Relaxed structures from a DFT study of Mn on Ta's site in LiTaO3 (R3c)

They can include metastable forms and reference structures, such as a clean host or a free molecule. Learned potentials proposed many of the starting structures, and made any amorphous part.

A periodic cell (Li16MnO48Ta15, charge -1, net moment 3 μB), relaxed in DD-RSH-CAM with forces of up to 0.16 eV/Å left:
80
Lattice="5.1374 -8.8982 0 -5.1374 -8.8982 0 -5.1374 -2.9661 -9.201" pbc="T T T"
Li -5.142 -11.835 -9.196
Li -7.669 -7.424 -9.197
Li -2.585 -7.44 -9.197
Li 0.001 -11.863 -9.026
Ta -5.138 -14.832 -8.473
Ta -7.737 -10.396 -8.464
Ta -2.542 -10.408 -8.463
Ta -5.128 -5.898 -8.462
O -4.172 -19.575 -7.459
O -4.138 -16.126 -7.502
O -1.627 -15.074 -7.529
O -6.758 -15.044 -7.506
O -4.509 -13.312 -7.509
O -6.679 -11.67 -7.524
O -1.508 -11.622 -7.457
O -4.183 -10.613 -7.513
O -7.098 -8.86 -7.515
O -1.962 -8.844 -7.533
O -4.126 -7.217 -7.509
O -4.588 -4.392 -7.458
Li -2.469 -13.313 -6.855
Li -0.015 -8.999 -6.858
Li -5.137 -8.901 -6.906
Li -2.647 -4.39 -6.854
Ta -2.567 -16.317 -6.188
Ta -5.135 -11.868 -6.189
Mn 0.001 -11.864 -6.214
Ta -2.568 -7.419 -6.189
O -3.558 -17.599 -5.205
O -3.153 -14.781 -5.23
O -6.163 -13.139 -5.226
O -1.002 -13.072 -5.23
O -3.528 -12.079 -5.202
O -0.542 -10.388 -5.227
O -5.751 -10.338 -5.222
O -3.573 -8.713 -5.218
O -0.948 -7.671 -5.225
O -6.076 -7.639 -5.217
O -3.179 -5.91 -5.209
O -3.588 -3.229 -5.227
Li 0.001 -14.774 -4.645
Li -2.516 -10.409 -4.639
Li 2.525 -10.411 -4.639
Li 0.003 -5.934 -4.547
Ta -2.509 -13.33 -3.929
Ta -0.01 -8.961 -3.927
Ta -5.138 -8.9 -3.881
Ta -2.616 -4.411 -3.928
O -1.619 -18.013 -2.908
O -1.534 -14.637 -2.929
O -4.151 -13.591 -2.933
O 0.949 -13.581 -2.895
O -1.958 -11.821 -2.896
O -4.137 -10.192 -2.903
O 1.015 -10.185 -2.891
O -1.632 -9.146 -2.931
O -4.513 -7.382 -2.909
O 0.584 -7.396 -2.936
O -1.561 -5.699 -2.931
O -1.964 -2.905 -2.934
Li 0.001 -11.867 -2.307
Li -2.538 -7.396 -2.288
Li 2.535 -7.403 -2.289
Li 0.006 -3.004 -2.289
Ta -0.002 -14.838 -1.584
Ta -2.568 -10.378 -1.582
Ta 2.576 -10.386 -1.583
Ta 0.002 -5.933 -1.611
O -1.008 -16.122 -0.606
O -0.61 -13.308 -0.614
O -3.571 -11.653 -0.587
O 1.567 -11.674 -0.61
O -0.944 -10.604 -0.609
O -3.178 -8.855 -0.609
O 1.976 -8.87 -0.592
O -1.028 -7.205 -0.624
O -3.532 -6.166 -0.585
O 1.621 -6.187 -0.622
O -0.584 -4.397 -0.628
O -0.942 -1.711 -0.604

A periodic cell (Li16MnO48Ta15, charge -2, net moment 4 μB), relaxed in DD-RSH-CAM with forces of up to 0.15 eV/Å left:
80
Lattice="5.1374 -8.8982 0 -5.1374 -8.8982 0 -5.1374 -2.9661 -9.201" pbc="T T T"
Li 0.02 -11.911 -9.007
Ta -5.138 -14.834 -8.474
Ta -7.735 -10.39 -8.463
Ta -2.537 -10.408 -8.457
Ta -5.115 -5.949 -8.494
O -4.463 -4.479 -7.62
O -4.164 -19.54 -7.477
O -4.136 -16.128 -7.503
O -6.762 -15.051 -7.513
O -1.619 -15.08 -7.524
O -4.512 -13.316 -7.505
O -6.673 -11.668 -7.52
O -1.523 -11.659 -7.489
O -4.18 -10.615 -7.507
O -7.089 -8.86 -7.512
O -1.947 -8.854 -7.515
O -4.116 -7.266 -7.526
Li -5.132 -8.904 -6.913
Li -2.658 -4.379 -6.866
Li -2.435 -13.331 -6.844
Li -0.022 -9.02 -6.816
Ta -2.573 -16.313 -6.186
Ta -5.13 -11.873 -6.184
Mn 0.001 -11.878 -6.219
Ta -2.56 -7.41 -6.179
O -3.56 -17.593 -5.198
O -3.17 -14.786 -5.227
O -6.151 -13.147 -5.223
O -1.035 -13.145 -5.207
O -3.525 -12.071 -5.197
O -5.751 -10.335 -5.22
O -0.662 -10.199 -5.169
O -3.574 -8.704 -5.207
O -6.077 -7.638 -5.211
O -0.953 -7.575 -5.198
O -3.208 -5.902 -5.219
O -3.541 -3.233 -5.199
Li -0.01 -14.774 -4.663
Li 2.507 -10.416 -4.657
Li -2.533 -10.381 -4.63
Li 0.015 -5.916 -4.512
Ta -2.49 -13.324 -3.926
Ta -0.05 -8.957 -3.92
Ta -5.141 -8.896 -3.884
Ta -2.625 -4.399 -3.928
O -1.62 -18.006 -2.904
O -1.547 -14.643 -2.899
O -4.161 -13.581 -2.941
O 0.941 -13.577 -2.886
O -1.935 -11.804 -2.91
O -4.134 -10.186 -2.91
O 1.006 -10.177 -2.886
O -1.641 -9.095 -2.859
O -4.515 -7.38 -2.905
O 0.608 -7.346 -2.932
O -1.564 -5.708 -2.936
O -1.963 -2.903 -2.928
Li 0.006 -11.858 -2.301
Li -2.531 -7.375 -2.271
Li 2.517 -7.396 -2.287
Li 0.011 -3.022 -2.288
Ta -0.004 -14.842 -1.582
Ta -2.571 -10.38 -1.583
Ta 2.574 -10.387 -1.588
Ta 0.012 -5.948 -1.633
O -3.566 -11.711 -0.656
O -0.607 -4.41 -0.663
O -0.996 -16.128 -0.594
O -0.61 -13.312 -0.607
O 1.557 -11.675 -0.612
O -0.947 -10.611 -0.599
O -3.187 -8.872 -0.59
O 1.969 -8.867 -0.596
O -1.026 -7.213 -0.629
O -3.52 -6.165 -0.598
O 1.629 -6.189 -0.62
O -0.952 -1.728 -0.622
Li -0.011 -8.863 -0.007
Li -2.52 -4.457 -0.007
Li 2.55 -4.492 0

A periodic cell (Li16MnO48Ta15, charge -3, net moment 5 μB), relaxed in DD-RSH-CAM with forces of up to 0.15 eV/Å left:
80
Lattice="5.1374 -8.8982 0 -5.1374 -8.8982 0 -5.1374 -2.9661 -9.201" pbc="T T T"
Li -0.005 -11.861 -8.951
Ta -5.139 -14.833 -8.471
Ta -7.721 -10.37 -8.474
Ta -2.572 -10.4 -8.471
Ta -5.115 -5.924 -8.473
O -4.185 -19.416 -7.612
O -1.638 -11.714 -7.615
O -4.444 -4.465 -7.609
O -4.134 -16.129 -7.507
O -1.626 -15.075 -7.51
O -6.761 -15.049 -7.51
O -4.51 -13.307 -7.515
O -6.681 -11.666 -7.505
O -4.219 -10.597 -7.518
O -7.066 -8.839 -7.521
O -1.96 -8.846 -7.515
O -4.121 -7.256 -7.516
Li -5.138 -8.9 -6.925
Li -2.423 -13.323 -6.843
Li -0.045 -9.027 -6.836
Li -2.663 -4.339 -6.821
Ta -2.586 -16.309 -6.177
Ta -5.129 -11.889 -6.178
Mn 0.002 -11.864 -6.172
Ta -2.554 -7.402 -6.175
O -3.559 -17.624 -5.211
O -3.236 -14.829 -5.204
O -1.104 -13.313 -5.174
O -6.086 -13.184 -5.201
O -3.507 -12.067 -5.207
O -5.74 -10.341 -5.21
O -0.698 -10.188 -5.168
O -3.575 -8.701 -5.203
O -6.086 -7.646 -5.203
O -0.948 -7.582 -5.2
O -3.2 -5.897 -5.215
O -3.33 -3.2 -5.171
Li -0.003 -14.801 -4.647
Li -7.719 -10.402 -4.65
Li -2.538 -10.384 -4.636
Li 0.002 -5.932 -4.49
Ta -2.488 -13.347 -3.922
Ta -0.035 -8.969 -3.92
Ta -5.139 -8.9 -3.886
Ta -2.607 -4.38 -3.915
O -1.62 -18.021 -2.911
O -1.573 -14.656 -2.85
O -4.206 -13.584 -2.942
O 0.927 -13.565 -2.908
O -1.938 -11.812 -2.907
O -4.13 -10.189 -2.909
O 1.017 -10.213 -2.904
O -1.631 -9.104 -2.852
O -4.518 -7.376 -2.915
O 0.618 -7.364 -2.939
O -1.546 -5.753 -2.94
O -1.921 -2.93 -2.853
Li 0 -11.868 -2.308
Li -2.514 -7.37 -2.269
Li 2.502 -7.394 -2.259
Li 0.022 -3.029 -2.269
Ta 0.001 -5.932 -1.652
Ta 0.002 -14.844 -1.579
Ta -2.572 -10.376 -1.579
Ta 2.577 -10.381 -1.577
O -3.575 -11.712 -0.654
O 1.926 -8.84 -0.659
O -3.479 -6.137 -0.653
O -0.999 -16.113 -0.603
O -0.601 -13.302 -0.607
O 1.558 -11.669 -0.599
O -0.944 -10.615 -0.599
O -3.176 -8.869 -0.605
O -1.018 -7.226 -0.648
O 1.631 -6.17 -0.646
O -0.606 -4.404 -0.646
O -0.955 -1.709 -0.599
Li -0.02 -8.851 -0.017
Li 2.545 -4.496 -0.017
Li -2.508 -4.45 -0.009

A periodic cell (Li16MnO48Ta15, charge -4, net moment 4 μB), relaxed in DD-RSH-CAM with forces of up to 0.13 eV/Å left:
80
Lattice="5.1374 -8.8982 0 -5.1374 -8.8982 0 -5.1374 -2.9661 -9.201" pbc="T T T"
Li -0.009 -11.85 -8.948
Ta -5.124 -14.856 -8.513
Ta -7.721 -10.364 -8.473
Ta -2.553 -10.423 -8.504
Ta -5.119 -5.92 -8.475
O -4.186 -19.411 -7.612
O -1.632 -11.729 -7.608
O -4.437 -4.464 -7.611
O -4.125 -16.141 -7.509
O -1.628 -15.069 -7.51
O -6.773 -15.047 -7.508
O -4.543 -13.323 -7.481
O -6.693 -11.666 -7.505
O -4.227 -10.599 -7.517
O -1.99 -8.863 -7.482
O -7.057 -8.842 -7.515
O -4.133 -7.254 -7.517
Li -5.118 -8.907 -6.931
Li -2.438 -13.324 -6.839
Li -0.058 -9.031 -6.84
Li -2.646 -4.352 -6.833
Ta -2.59 -16.309 -6.178
Ta -5.105 -11.886 -6.212
Mn -0.001 -11.867 -6.171
Ta -2.528 -7.39 -6.212
O -3.557 -17.625 -5.209
O -3.237 -14.828 -5.204
O -1.1 -13.321 -5.169
O -6.087 -13.164 -5.172
O -3.493 -12.066 -5.206
O -5.751 -10.345 -5.203
O -0.701 -10.187 -5.168
O -3.576 -8.675 -5.178
O -6.091 -7.639 -5.202
O -0.933 -7.579 -5.201
O -3.206 -5.891 -5.209
O -3.343 -3.184 -5.167
Li -2.547 -10.366 -4.661
Li -7.703 -10.401 -4.637
Li -5.13 -5.909 -4.632
Li -0.002 -5.916 -4.498
Ta -2.597 -4.397 -3.956
Ta -2.487 -13.341 -3.919
Ta -0.04 -8.964 -3.921
Ta -5.122 -8.922 -3.926
O -1.634 -18.024 -2.91
O -4.207 -13.58 -2.942
O 0.919 -13.569 -2.908
O -1.927 -11.813 -2.902
O -4.121 -10.204 -2.911
O 1.003 -10.209 -2.904
O -1.635 -9.096 -2.853
O -4.557 -7.397 -2.876
O 0.624 -7.363 -2.936
O -1.544 -5.764 -2.933
O -1.587 -14.655 -2.848
O -1.951 -2.947 -2.829
Li 0.022 -11.874 -2.306
Li -2.528 -7.369 -2.267
Li 2.519 -7.402 -2.255
Li 0.005 -3.032 -2.274
Ta -0.001 -5.934 -1.652
Ta 0.026 -14.84 -1.614
Ta -2.576 -10.376 -1.581
Ta 2.603 -10.367 -1.614
O -3.57 -11.715 -0.652
O -3.464 -6.136 -0.651
O -1.006 -16.092 -0.57
O -0.614 -13.302 -0.594
O 1.557 -11.647 -0.578
O -0.949 -10.605 -0.6
O -3.178 -8.869 -0.605
O 1.915 -8.837 -0.649
O -1.012 -7.231 -0.642
O 1.623 -6.159 -0.643
O -0.609 -4.403 -0.646
O -0.94 -1.709 -0.602
Li -0.005 -8.854 -0.008
Li 2.56 -4.499 -0.012
Li -2.517 -4.432 -0.033

A periodic cell (Li16MnO48Ta15, net moment 4 μB), relaxed in DD-RSH-CAM with forces of up to 0.14 eV/Å left:
80
Lattice="5.1374 -8.8982 0 -5.1374 -8.8982 0 -5.1374 -2.9661 -9.201" pbc="T T T"
Li -5.147 -11.867 -9.197
Li -7.657 -7.428 -9.181
Li -2.559 -7.4 -9.177
Li 0.018 -11.873 -9.106
Ta -5.121 -14.841 -8.477
Ta -7.762 -10.392 -8.463
Ta -2.562 -10.386 -8.474
Ta -5.133 -5.896 -8.454
O -4.229 -19.564 -7.494
O -4.129 -16.123 -7.501
O -6.761 -15.072 -7.528
O -1.63 -15.075 -7.536
O -4.536 -13.306 -7.505
O -6.726 -11.677 -7.505
O -1.539 -11.654 -7.466
O -4.196 -10.618 -7.52
O -7.109 -8.859 -7.517
O -1.97 -8.854 -7.511
O -4.122 -7.198 -7.495
O -4.585 -4.365 -7.448
Li -2.591 -4.51 -6.977
Li -2.536 -13.353 -6.856
Li -5.146 -8.886 -6.885
Li -0.02 -8.99 -6.837
Mn -0.115 -11.828 -6.305
Ta -2.558 -16.328 -6.186
Ta -5.156 -11.848 -6.193
Ta -2.562 -7.414 -6.182
O -1.022 -13.041 -5.257
O -0.585 -10.374 -5.268
O -3.566 -17.596 -5.201
O -3.143 -14.772 -5.242
O -6.239 -13.104 -5.226
O -3.564 -12.09 -5.189
O -5.747 -10.313 -5.231
O -3.571 -8.696 -5.209
O -0.941 -7.652 -5.215
O -6.069 -7.635 -5.219
O -3.168 -5.849 -5.236
O -3.633 -3.073 -5.182
Li 0.005 -14.739 -4.684
Li -2.524 -10.408 -4.641
Li -2.536 -19.193 -4.522
Li 0.077 -5.99 -4.541
Ta -2.527 -13.329 -3.926
Ta -0.009 -8.966 -3.92
Ta -5.12 -8.894 -3.878
Ta -2.526 -4.514 -3.833
O -1.627 -18.038 -2.934
O -1.521 -14.628 -2.944
O -4.168 -13.622 -2.939
O 0.952 -13.56 -2.929
O -1.966 -11.819 -2.902
O -4.13 -10.188 -2.902
O 1.029 -10.211 -2.918
O -1.625 -9.149 -2.93
O -4.508 -7.377 -2.902
O 0.592 -7.41 -2.923
O -1.557 -5.772 -2.886
O -1.956 -2.94 -2.915
Li -2.578 -16.331 -2.343
Li -0.006 -11.874 -2.288
Li 0.027 -3.006 -2.263
Li -2.557 -7.466 -2.241
Ta -0.005 -14.837 -1.588
Ta -2.555 -10.388 -1.584
Ta 2.578 -10.394 -1.576
Ta 0.039 -5.96 -1.564
O -1.009 -16.115 -0.606
O -0.598 -13.298 -0.628
O 1.572 -11.676 -0.603
O -3.57 -11.639 -0.573
O -0.933 -10.608 -0.613
O 1.981 -8.866 -0.6
O -3.162 -8.839 -0.627
O -1.004 -7.212 -0.59
O -3.518 -6.161 -0.604
O 1.659 -6.171 -0.604
O -0.559 -4.405 -0.623
O -0.932 -1.712 -0.609

A periodic cell (Li16MnO48Ta15, charge +1, net moment 3 μB), relaxed in DD-RSH-CAM with forces of up to 0.14 eV/Å left:
80
Lattice="5.1374 -8.8982 0 -5.1374 -8.8982 0 -5.1374 -2.9661 -9.201" pbc="T T T"
Li -7.675 -16.3 -9.182
Li -2.569 -16.325 -9.165
Li -5.139 -11.859 -9.181
Li 0.001 -11.862 -9.16
Ta -5.125 -14.821 -8.489
Ta -7.763 -10.399 -8.453
Ta -2.556 -10.406 -8.473
Ta -5.141 -5.92 -8.469
O -4.248 -19.565 -7.479
O -4.11 -16.109 -7.519
O -6.746 -15.099 -7.52
O -1.615 -15.071 -7.514
O -4.545 -13.299 -7.505
O -6.735 -11.679 -7.493
O -1.524 -11.71 -7.516
O -4.188 -10.628 -7.514
O -7.125 -8.864 -7.502
O -1.935 -8.892 -7.492
O -4.109 -7.208 -7.504
O -4.544 -4.376 -7.469
Li -5.089 -17.743 -6.995
Li -7.687 -13.436 -6.974
Li -2.555 -13.351 -6.85
Li -5.151 -8.901 -6.883
Mn -0.089 -11.941 -6.387
Ta -2.561 -16.323 -6.18
Ta -5.159 -11.841 -6.189
Ta -2.57 -7.442 -6.189
O -1.001 -13.056 -5.271
O -3.612 -17.606 -5.219
O -3.155 -14.771 -5.232
O -6.231 -13.12 -5.228
O -3.567 -12.096 -5.188
O -0.72 -10.49 -5.227
O -5.756 -10.316 -5.225
O -3.589 -8.709 -5.218
O -0.93 -7.725 -5.217
O -6.082 -7.638 -5.21
O -3.136 -5.884 -5.223
O -3.672 -3.116 -5.217
Li -5.079 -14.801 -4.63
Li 0.022 -14.776 -4.606
Li -2.666 -10.393 -4.557
Li -2.563 -19.208 -4.547
Ta -2.53 -13.324 -3.916
Ta -5.138 -8.883 -3.875
Ta 0.041 -8.83 -3.825
Ta -2.508 -4.536 -3.83
O 1.014 -10.215 -2.953
O -1.631 -18.033 -2.923
O -1.516 -14.616 -2.945
O -4.15 -13.599 -2.907
O 0.963 -13.567 -2.94
O -1.953 -11.794 -2.921
O -4.112 -10.173 -2.918
O -1.594 -9.122 -2.91
O -4.515 -7.362 -2.919
O 0.659 -7.375 -2.868
O -1.525 -5.78 -2.882
O -1.962 -2.94 -2.937
Li -2.506 -16.306 -2.266
Li -5.109 -11.858 -2.299
Li 0 -11.876 -2.295
Li -2.579 -7.453 -2.226
Ta -0.002 -14.826 -1.589
Ta -2.554 -10.383 -1.581
Ta 2.578 -10.4 -1.588
Ta 0.042 -5.92 -1.516
O -1.02 -16.114 -0.626
O -0.599 -13.293 -0.633
O 1.565 -11.674 -0.617
O -3.572 -11.637 -0.581
O -0.936 -10.6 -0.604
O 1.979 -8.867 -0.612
O -3.162 -8.833 -0.628
O -0.995 -7.192 -0.572
O -3.526 -6.165 -0.593
O 1.656 -6.155 -0.569
O -0.59 -4.393 -0.598
O -0.938 -1.726 -0.62

A periodic cell (Li16MnO48Ta15, charge +2), relaxed in HSE06 with forces of up to 0.12 eV/Å left:
80
Lattice="5.1374 -8.8982 0 -5.1374 -8.8982 0 -5.1374 -2.9661 -9.201" pbc="T T T"
Li -7.693 -16.286 -9.166
Li -2.596 -16.326 -9.167
Li -5.111 -11.888 -9.167
Li 0.003 -11.867 -9.184
Ta -5.138 -14.831 -8.501
Ta -7.734 -10.395 -8.465
Ta -2.547 -10.403 -8.464
Ta -5.134 -5.907 -8.466
O -4.271 -19.526 -7.492
O -4.099 -16.098 -7.514
O -6.757 -15.09 -7.521
O -1.605 -14.993 -7.473
O -4.552 -13.29 -7.522
O -6.76 -11.689 -7.468
O -1.502 -11.73 -7.49
O -4.189 -10.629 -7.509
O -1.906 -8.902 -7.478
O -7.108 -8.847 -7.512
O -4.109 -7.21 -7.504
O -4.499 -4.333 -7.494
Li -5.074 -17.722 -6.979
Li -7.674 -13.444 -6.978
Li -2.664 -13.336 -6.978
Li -5.137 -8.904 -6.868
Mn 0.002 -11.867 -6.412
Ta -2.536 -16.316 -6.184
Ta -5.154 -11.844 -6.181
Ta -2.579 -7.448 -6.184
O -0.839 -13.125 -5.251
O -0.672 -10.505 -5.252
O -3.622 -3.063 -5.253
O -3.596 -17.583 -5.214
O -3.141 -14.736 -5.226
O -6.2 -13.155 -5.217
O -3.525 -12.117 -5.208
O -5.765 -10.319 -5.226
O -3.581 -8.733 -5.218
O -0.914 -7.695 -5.221
O -6.054 -7.632 -5.217
O -3.146 -5.883 -5.221
Li -5.133 -14.832 -4.857
Li -2.646 -10.428 -4.525
Li 2.574 -10.293 -4.524
Li -5.052 -5.98 -4.529
Ta -5.138 -8.899 -3.872
Ta -2.67 -13.359 -3.825
Ta 0.045 -8.803 -3.823
Ta -2.511 -4.536 -3.824
O 0.914 -13.554 -2.979
O -1.918 -11.804 -2.98
O 1.01 -10.226 -2.974
O -1.644 -18.032 -2.933
O -1.574 -14.63 -2.925
O -4.107 -10.201 -2.927
O -1.607 -9.115 -2.932
O -4.517 -7.349 -2.936
O -1.952 -2.94 -2.938
O -4.228 -13.54 -2.842
O 0.668 -7.359 -2.845
O -1.568 -5.79 -2.84
Li 0.001 -11.868 -2.295
Li -2.504 -16.335 -2.232
Li -2.614 -7.465 -2.234
Li -0.016 -2.904 -2.239
Ta -0.014 -14.826 -1.587
Ta -2.551 -10.378 -1.589
Ta 2.571 -10.404 -1.589
Ta 0.003 -5.934 -1.478
O -1.024 -16.134 -0.635
O -0.627 -13.293 -0.633
O -3.567 -11.657 -0.598
O 1.563 -11.697 -0.627
O -0.922 -10.595 -0.626
O 1.971 -8.87 -0.606
O -3.172 -8.835 -0.638
O -3.529 -6.16 -0.597
O -0.924 -1.721 -0.634
O -0.998 -7.242 -0.542
O 1.638 -6.142 -0.542
O -0.631 -4.405 -0.549
